C₅Si (space group P3m1) (ε_biax = -1.5% in the (0001) plane) was studied in GW (G₀W₀@PBE), where its calculated band gap equals 1.68 eV.
Hf2SSe3 (space group P1) (on the lattice of Pt2SSe3) was studied in GGA-PBE, where its calculated band gap equals 0.00 eV. In experiments on unstrained Hf2SSe3 (alloy, P-3m1), the band gap is 1.35 eV (300 K, optical absorption edge).
Within HSE06@PBE, MgAg2GeTe4 (space group I-4) (-2.4% biaxial strain in the (001) plane, other dimensions held) (remark: doubtful: the step to a band edge, which was taken from another method's bands, may not hold here) is found to have a calculated band gap of 1.04 eV.
Within HSE, a 2D sheet of SnS (using the SnSe cell parameters) is found to have a calculated band gap of 2.03 eV.